Crystal; Space group; Case; Method; Remark; Result; expt.
tetragonal SrCa3Hg2Sn2; P-4m2; +3% axial strain in the [001] direction; DFT-PBE; -; "lattice constant a 5.505 Å; c-axis lattice parameter 7.965 Å; crystal density 5.822 g cm⁻³; average distance from each atom to its closest neighbor 3.372 Å; d_min(Sn–first shell) 3.353 Å; maximum first-shell bond length around tin 4.146 Å"; -
cubic Si4C3Ge; P-43m; -; DFT-PBE; -; "lattice constant a 4.685 Å; crystal density 3.569 g cm⁻³; average distance from each atom to its closest neighbor 2.004 Å"; -
orthorhombic GeSi5; Pmma; -; DFT-PBE; -; "lattice constant a 11.72 Å; unit-cell edge length b 3.904 Å; c-axis lattice parameter 5.513 Å; crystal density 2.805 g cm⁻³; average distance from each atom to its closest neighbor 2.377 Å; d_min(Ge–first shell) 2.416 Å"; -
Ni3Al4; C2/m; -1% uniaxial strain along [010]; DFT-PBEsol; -; "lattice constant a 11.32 Å; unit-cell edge length b 3.803 Å; c-axis lattice parameter 4.770 Å; crystal density 4.819 g cm⁻³; average distance from each atom to its closest neighbor 2.389 Å; d_min(Ni–first shell) 2.377 Å"; -
tetragonal SrCaTiSnO6; I-4; -; DFT-PBE; -; "lattice constant a 5.580 Å; c-axis lattice parameter 8.069 Å; crystal density 5.160 g cm⁻³; average distance from each atom to its closest neighbor 2.095 Å; d_min(Sr–first shell) 2.601 Å; maximum first-shell bond length around strontium 3.093 Å"; -
orthorhombic ZrSnSe4; Cmmm; at 3 GPa; DFT-r2SCAN; -; "lattice constant a 8.875 Å; unit-cell edge length b 8.991 Å; c-axis lattice parameter 3.901 Å; crystal density 5.609 g cm⁻³; average distance from each atom to its closest neighbor 2.629 Å; d_min(Se–first shell) 2.629 Å"; -
orthorhombic HfZrV2Si2Ge2; Pmm2; -0.75% axial strain in the [001] direction; DFT-PBEsol; -; "lattice constant a 3.977 Å; unit-cell edge length b 13.51 Å; c-axis lattice parameter 4.719 Å; crystal density 7.505 g cm⁻³; average distance from each atom to its closest neighbor 2.626 Å; d_min(Zr–first shell) 2.703 Å"; -
orthorhombic ordered MoSe0.5Te1.5; Imm2; ε_biax = +2% in the (010) plane; rev-vdW-DF2; -; "lattice constant a 3.555 Å; unit-cell edge length b 27.70 Å; c-axis lattice parameter 6.146 Å; crystal density 7.176 g cm⁻³; average distance from each atom to its closest neighbor 2.687 Å; d_min(Te–first shell) 2.735 Å"; -
MnP-type CrP; Pnma; -; DFT-PBEsol; -; "lattice constant a 5.280 Å; unit-cell edge length b 3.017 Å; c-axis lattice parameter 5.889 Å; crystal density 5.875 g cm⁻³; average distance from each atom to its closest neighbor 2.284 Å; d_min(P–first shell) 2.284 Å"; a = 5.36, b = 3.11, c = 6.02 Å (on the paper's own axes), density 5.5 g/cm³ (single crystal, 300 K, electrolytic crystals, specific gravity)
WSiC2; P3m1; +0.5% biaxial strain in the (0001) plane; DFT-PBEsol; -; "lattice constant a 3.108 Å; c-axis lattice parameter 11.06 Å; crystal density 8.473 g cm⁻³; average distance from each atom to its closest neighbor 1.938 Å; d_min(W–first shell) 2.002 Å; maximum first-shell bond length around tungsten 2.100 Å"; -
orthorhombic ordered Hf0.5Ti0.5O2; Pmmm; -; DFT-r2SCAN; -; "lattice constant a 3.098 Å; unit-cell edge length b 6.649 Å; c-axis lattice parameter 6.685 Å; crystal density 7.002 g cm⁻³; average distance from each atom to its closest neighbor 2.001 Å; d_min(Hf–first shell) 2.030 Å"; Hf0.5Ti0.5O2 (Pbcn): density 7.21 g/cm³
SnGe3SSe3; Pm; -1.5% uniaxial strain along [001]; rev-vdW-DF2; -; "lattice constant a 4.459 Å; unit-cell edge length b 3.900 Å; c-axis lattice parameter 10.84 Å; crystal density 5.333 g cm⁻³; average distance from each atom to its closest neighbor 2.558 Å; d_min(Se–first shell) 2.573 Å"; -
lonsdaleite (carbon); P63/mmc; ε_biax = +2% in the (0001) plane; DFT-PBEsol; -; "lattice constant a 2.548 Å; c-axis lattice parameter 4.158 Å; crystal density 3.413 g cm⁻³; average distance from each atom to its closest neighbor 1.558 Å; d_min(C–first shell) 1.558 Å; maximum first-shell bond length around carbon 1.560 Å"; "unstrained C (P63/mmc): a = 2.49, c = 4.144 Å (diffraction); unstrained C (graphite, P63/mmc): density 2.267 g/cm³ (288 K, X-ray density)"
orthorhombic ordered Mo0.5W0.5O3; Amm2; ε_biax = -0.8% in the (001) plane; DFT-PBEsol; -; "lattice constant a 7.333 Å; unit-cell edge length b 5.443 Å; c-axis lattice parameter 5.562 Å; crystal density 5.622 g cm⁻³; average distance from each atom to its closest neighbor 1.784 Å; d_min(Mo–first shell) 1.734 Å"; -
monoclinic PtCuAl2; P21; -; DFT-PBEsol; -; "lattice constant a 4.729 Å; unit-cell edge length b 4.872 Å; c-axis lattice parameter 4.823 Å; crystal density 9.345 g cm⁻³; average distance from each atom to its closest neighbor 2.527 Å; angle β between the conventional lattice vectors a and c 91.11 deg"; -
trigonal YSc2N3; P-3m1; -; DFT-PBEsol; -; "lattice constant a 3.256 Å; c-axis lattice parameter 7.974 Å; crystal density 5.008 g cm⁻³; average distance from each atom to its closest neighbor 2.287 Å; d_min(Y–first shell) 2.366 Å; maximum first-shell bond length around yttrium 2.366 Å"; -
monoclinic HfPdCo2Si4; Pm; at 8 GPa; DFT-PBEsol; -; "lattice constant a 4.245 Å; unit-cell edge length b 4.030 Å; c-axis lattice parameter 6.011 Å; crystal density 8.327 g cm⁻³; average distance from each atom to its closest neighbor 2.302 Å; mean bond length between the Hf site and its 16 nearest neighbours 2.894 Å"; -
orthorhombic TiAlNb5Ru7; Amm2; -; DFT-PBE; -; "lattice constant a 3.089 Å; unit-cell edge length b 4.420 Å; c-axis lattice parameter 31.74 Å; crystal density 9.557 g cm⁻³; average distance from each atom to its closest neighbor 2.668 Å; d_min(Nb–first shell) 2.641 Å"; -
Si2GeSn; R3m; -; DFT-PBEsol; -; "lattice constant a 4.063 Å; c-axis lattice parameter 20.10 Å; crystal density 4.290 g cm⁻³; average distance from each atom to its closest neighbor 2.446 Å; d_min(Sn–first shell) 2.560 Å; maximum first-shell bond length around tin 2.594 Å"; -
CoNi3Ge2Si2; Pmm2; -1.2% uniaxial strain along [010]; DFT-r2SCAN; -; "lattice constant a 3.134 Å; unit-cell edge length b 3.244 Å; c-axis lattice parameter 18.93 Å; crystal density 7.530 g cm⁻³; average distance from each atom to its closest neighbor 2.332 Å; d_min(Ni–first shell) 2.258 Å"; -
trigonal AlSc2Ga3N6; P3m1; +1% axial strain in the [0001] direction; DFT-PBEsol; -; "lattice constant a 3.041 Å; c-axis lattice parameter 14.85 Å; crystal density 5.729 g cm⁻³; average distance from each atom to its closest neighbor 2.129 Å; d_min(Ga–first shell) 2.121 Å; maximum first-shell bond length around gallium 2.158 Å"; -
orthorhombic Mg2CrMoO8; Amm2; -2.25% axial strain in the [100] direction; DFT-PBEsol; -; "lattice constant a 6.219 Å; unit-cell edge length b 5.643 Å; c-axis lattice parameter 8.490 Å; crystal density 3.618 g cm⁻³; average distance from each atom to its closest neighbor 1.754 Å; d_min(O–first shell) 1.615 Å"; -
rhombohedral YSc2Al2N5; R3m; -; DFT-PBEsol; -; "lattice constant a 3.114 Å; c-axis lattice parameter 38.05 Å; crystal density 4.721 g cm⁻³; average distance from each atom to its closest neighbor 2.178 Å; d_min(Sc–first shell) 2.216 Å; maximum first-shell bond length around scandium 2.223 Å"; -
rhombohedral GaLuO3; R32; -; DFT-PBE; -; "lattice constant a 5.390 Å; c-axis lattice parameter 14.42 Å; crystal density 8.036 g cm⁻³; average distance from each atom to its closest neighbor 2.079 Å"; GaLuO3 (phase not stated): density 8.8 g/cm³
tetragonal FePt2Ni; P4/mmm; ε_biax = +2% in the (110) plane; DFT-PBEsol; -; "lattice constant a 3.823 Å; c-axis lattice parameter 3.705 Å; crystal density 15.48 g cm⁻³; average distance from each atom to its closest neighbor 2.658 Å; d_min(Pt–first shell) 2.658 Å; maximum first-shell bond length around platinum 2.748 Å"; unstrained FePt2Ni (ferronickelplatinum, P4/mmm): a = 3.871, c = 3.635 Å, density 15.39 g/cm³ (calculated from X-ray cell)
monoclinic Li4Mn3AlO8; C2; -; PBE+U; -; "lattice constant a 10.61 Å; unit-cell edge length b 5.786 Å; c-axis lattice parameter 5.236 Å; angle β between the conventional lattice vectors a and c 113.0 deg"; -
cubic ordered Mg0.25Zn0.75O; Pm-3m; -; DFT-PBEsol; -; "lattice constant a 4.253 Å; crystal density 6.138 g cm⁻³; average distance from each atom to its closest neighbor 2.127 Å"; -
orthorhombic GeS; Pnma; -; rVV10; -; "lattice constant a 10.82 Å; unit-cell edge length b 3.727 Å; c-axis lattice parameter 4.408 Å; crystal density 3.910 g cm⁻³; average distance from each atom to its closest neighbor 2.488 Å; d_min(Ge–any atom) 2.488 Å"; a = 10.44, b = 3.65, c = 4.3 Å (diffraction, on the paper's own axes), density 4.24 g/cm³ (orthorhombic, single crystal, calculated from X-ray cell)
H4CuO2Cl2; C2/m; -; DFT-r2SCAN; "not the ground state; doubtful"; "lattice constant a 7.420 Å; unit-cell edge length b 8.257 Å; c-axis lattice parameter 3.733 Å; angle β between the conventional lattice vectors a and c 105.3 deg; mean bond length between the Cu site and its 2 nearest neighbours 1.927 Å"; -
GaAl5As6; Pmm2; -3% biaxial strain in the (001) plane; DFT-PBE; -; "lattice constant a 3.935 Å; unit-cell edge length b 11.81 Å; c-axis lattice parameter 5.884 Å; crystal density 3.972 g cm⁻³; average distance from each atom to its closest neighbor 2.456 Å; d_min(As–first shell) 2.455 Å"; -
rhombohedral K3Co2NiF9; R-3m; -; PBE+U; -; "lattice constant a 5.909 Å; c-axis lattice parameter 22.46 Å"; -
orthorhombic HfTi2V2N5; Immm; -; DFT-PBEsol; -; "lattice constant a 2.985 Å; unit-cell edge length b 4.233 Å; c-axis lattice parameter 14.97 Å; crystal density 7.834 g cm⁻³; average distance from each atom to its closest neighbor 2.074 Å; d_min(N–first shell) 2.047 Å"; -